Calculated properties

CsCoC4O4 (I-4), (001)-plane biaxial strain: -1%
functional: r²SCAN
lattice constant a: 8.244 Å
lattice constant c: 5.370 Å
density: 2.765 g/cm³
mean distance to the nearest neighbour: 1.423 Å
shortest distance from Co to its first shell of neighbours: 1.739 Å
longest distance from Co to its first shell of neighbours: 1.739 Å

C12H12O4 (C2/m), at 3 GPa
functional: r²SCAN+D4
volume: 7.5 Å³ per atom
expt.: C12H12O4 (C2/m) at ambient pressure: volume = 9.20 Å³/atom (293 K, diffraction)

MgAl2GeO6 (P-3m1), (0001)-plane biaxial strain: -0.8%
functional: LDA
volume: 10.1 Å³ per atom

Mg4PbP2Sb2 (P4/mmm), in the Mg4PbP2As2 lattice
functional: r²SCAN
mean distance to the nearest neighbour: 2.609 Å
mean distance from the Sb site to its first shell of neighbours: 2.943 Å

CoNi2Se4 (C2/m)
functional: r²SCAN
shortest distance from Co to its first shell of neighbours: 2.410 Å
longest distance from Co to its first shell of neighbours: 2.765 Å

TiZrN2 (P-6m2)
functional: r²SCAN
volume: 10.8 Å³ per atom

ZrFeNi6 (P4/mmm)
functional: MACE-MPA-0 (machine-learned potential)
remark: without LO-TO splitting
top optical phonon: 251 cm⁻¹

Y3Ni2CuAl3 (P-62m)
functional: PBEsol+DMFT
largest lasting moment of a d shell in the paramagnet: 0.045 μB
largest instantaneous moment of a d shell: 1.011 μB
mass enhancement of the quasiparticles: 1.073

neptunium dodecaboride (Fm-3m)
functional: r²SCAN
net moment: 0.29 μB per atom

Sr2IrInO6 (C2/m)
functional: r²SCAN-L
net moment: 0.20 μB per atom

TaTiRu2 (P4/mmm)
functional: PET-OMat-S (machine-learned potential)
elastic constant C44: 82.33 GPa
Poisson's ratio (Hill average): 0.359
longitudinal speed of sound in a polycrystal: 5.234 km/s
transverse speed of sound in a polycrystal: 2.455 km/s
elastic Debye temperature: 331.3 K

Heusler VFe2Al, (001)-plane biaxial strain: -0.5%
functional: PET-OMat-S (machine-learned potential)
volume: 11.5 Å³ per atom